DFT results

In the lab, WSSe (P3m1) shows an optical gap of 1.84 eV (film, 1 layer, photoluminescence band centre). We ran HSEsol on 2H-WSSe [P63mc] and found that its theoretical band gap is 1.41 eV.

When orthorhombic In$_3$AlP$_2$Sb$_2$ [Amm2] is calculated with SCAN, the theoretical band gap is 0.21 eV.